compound, space group, case, functional, remark, result, lab value
Cs1 In1 Te1, Cmcm, -, HSE06, -, theoretical energy band gap 0.00 eV, -
silver tricyanomethanide, Ima2, external pressure of 4 GPa, r2SCAN+D3(BJ), -, theoretical lowest direct band-gap energy E_dir 3.596 eV, -
As1 Ga5 S3 Sb2, Pmm2, -, r²SCAN, -, formation energy -0.48 eV atom⁻¹, -
In1 K1 Se1, Cmcm, -, r²SCAN, -, formation energy -0.98 eV atom⁻¹, -
Cu2 Ga1 In1 Te4, I-42m, -, r²SCAN, -, cell volume per atom 28.8 Å^3/atom, -
Nb4CoPt3Al4, Pm, -2.4% uniaxial strain along [010], r²SCAN, -, cell volume per atom 15.4 Å^3/atom, -
bismuth niobate, Cmc2_1, uniaxial [010] strain of -2%, PET-OMat-S (machine-learned potential), -, strain-induced change in total energy 1.429 meV atom⁻¹; stress along the uniaxial loading direction (positive for tension) -1.539 GPa, -
Cu3PSe4, Pmn21, +1% uniaxial strain along [100], r²SCAN, -, cell volume per atom 20.5 Å^3/atom, unstrained Cu3PSe4 (Pmn21): volume = 20.45 Å³/atom (diffraction)
Fe11 Si1, Cmmm, external pressure of 9 GPa, r²SCAN, -, magnetic moment 2.26 μ_B/atom, -
BiTeSe3, P21/m, at 6 GPa, OFR2, -, theoretical energy band gap 0.00 eV, -
W2NiPt, Pmmm, -, GGA-PBEsol, -, shear sound speed (polycrystalline) 2.457 km s⁻¹; Debye temperature from elastic constants 339.7 K, -
Nb3 Pt1 S6 Se2, P3m1, -, r2SCAN+rVV10, -, mass density 5.582 g cm⁻³; average nearest-neighbour interatomic distance 2.478 angstrom; unit-cell parameter a 3.449 angstrom; c-axis length 23.80 angstrom; avg. NN distance at the Nb site (6 neighbors) 2.508 angstrom, -
Au2 Ga2 Hf1 Mg2, R-3m, -, PET-OMat-S (machine-learned potential), -, Hill shear modulus 42.47 GPa; Young's modulus (Voigt–Reuss–Hill average) 109.3 GPa; c11 160.3 GPa; c12 75.87 GPa; c13 50.05 GPa; c33 116.5 GPa, -
Ga3 Ir1 Ni12, P4/mmm, -, GGA-PBEsol, -, formation energy -0.24 eV atom⁻¹, -
Al1 N1 Se1 Zn1, R3m, -, optPBE-vdW, -, formation energy -0.65 eV atom⁻¹, -
Cs2PdHg2Cl8, C2/m, -, SevenNet-l3i5 (machine-learned potential), without LO-TO splitting, top zone-centre optical mode 335 cm^-1, -
Al1 Ga1 Hf1 Mg1 O6, R3, -, r²SCAN, -, me* 0.42 m₀, -
Cr2 Fe1 Ga1 N1, P4/mmm, under biaxial strain of +1.2% in the (001) plane, PBEsol+DMFT, -, largest screened d-shell local moment in the paramagnetic phase 1.108 μB; max. instantaneous d moment 2.196 μB, -
S2 Se1 Te1 Zn4, P3m1, -, GGA-PBEsol, doubtful: the gap is so narrow that the bands may be inverted, harmonic mean of the directional hole effective masses 0.260 m₀, -
C14H10N4O4, P-1, at 2 GPa, HSE06+D3, -, distance from H to its farthest first-shell neighbor 1.080 angstrom; volume change -11.42 %, -
manganese dihydride, I4/mmm, external pressure of 10 GPa, LDA, not the ground state, cell volume per atom 4.9 Å^3/atom, -
Au1 Pd3 Zr4, Pm, -, HSE06, -, electronic density of states near the Fermi level (within about 0.2 eV) 0.677 states/eV per atom, -
Al4 Cu3 Pt1, Im-3m, -, GGA-PBEsol, -, cell volume per atom 13.3 Å^3/atom, -
Co1 Ir2 Y2, Immm, -, TPSS, -, electronic density of states near the Fermi level (within about 0.2 eV) 0.906 states/eV per atom; spin polarization near EF -25.03 %; largest atomic spin magnetic moment 1.515 μB, -